Simulation summary

* Ge$_3$Si$_3$N$_8$ (space group No. 5): PBEsol (remark: doubtful) harmonic mean of the directional hole effective masses 1.348 m_0
* PtNi$_2$TeO$_6$ (space group No. 146), uniaxial strain ∥ [11$\bar{2}$0]: -1.6%: PBE V/N 12 Å³/atom
* cubic KZnF$_3$: PBE mean clamped-ion dielectric constant 2.370, long-wavelength index of refraction (isotropic average) 1.540, refractive index difference n$_e$ − n$_o$ 0.000 [lab value: electronic permittivity 2.17 (single crystal, infrared reflectivity at room temperature), refractive index 1.53 (at 589 nm)]
* Sr$_2$HfSnO$_6$ (space group No. 123), pressure: 6 GPa: r2SCAN calculated VBM–CBM gap 4.0 eV
* Na3BrI2 (space group P4/mmm): PBEsol theoretical density 3.788 g/cm^3, mean nearest-neighbor separation 3.353 Å, a-axis lattice constant 3.893 Å, lattice parameter c 11.64 Å, first-shell ⟨d⟩ at the Na site 3.536 Å
* As$_2$SeTe$_2$ (space group No. 160): PBE+D4 minimum optical phonon frequency ω$_{min}$ at the Γ point (imaginary modes negative) 40.09 cm-1
* antifluorite Na$_2$O: PBEsol V/N 14 Å³/atom [lab value: volume 14.25 Å³/atom (diffraction)]
* CuTi (space group No. 63): PET-MAD-S 1.6 (machine-learned potential) (remark: doubtful: it relaxed to a cell whose proportions differ from the given one's by over 8%) V/N 14 Å³/atom [lab value: CuTi (P4/mmm): volume 14.08 Å³/atom (diffraction)]
* stishovite (SiO$_2$): r2SCAN (remark: doubtful) harmonic mean of the directional hole effective masses 1.246 m_0
* Ga$_3$NPAs (space group No. 156): LDA a-axis lattice constant 3.653 Å, lattice parameter c 9.055 Å, theoretical density 5.222 g/cm^3, mean nearest-neighbor separation 2.161 Å
* In$_3$AlP$_4$ (space group No. 8), uniaxial strain ∥ [001]: -0.8%: HSE06@PBE calculated VBM–CBM gap 1.8 eV [lab value: In3AlP4 (alloy, P63mc): band gap 2.05 eV (nanostructure, 300 K, cathodoluminescence)]
* InGaAsSb (space group R3m), -4.5% biaxial strain in the (0001) plane: PBE+D3(BJ) V/N 27 Å³/atom
* BaPbTi$_2$O$_6$ (space group No. 25), biaxial ε$_∥$ = +1.5%, (100) plane: MACE-MPA-0 (machine-learned potential) elastic strain energy 1.983 meV/atom, average in-plane normal stress (+ tensile, − compressive) 1.452 GPa
* Sn$_2$Ge$_2$SeTe$_3$ (space group No. 6), uniaxial strain ∥ [100]: -0.75%: rev-vdW-DF2 maximum first-shell bond length around selenium 2.838 Å, average transverse strain 0.234 %
* Ga$_4$Sb$_3$As (space group No. 215): PBE enthalpy of formation -0.2 eV per atom
* Pb$_3$S$_2$Se (space group No. 139), biaxial ε$_∥$ = -1%, (001) plane: PBE calculated VBM–CBM gap 0.2 eV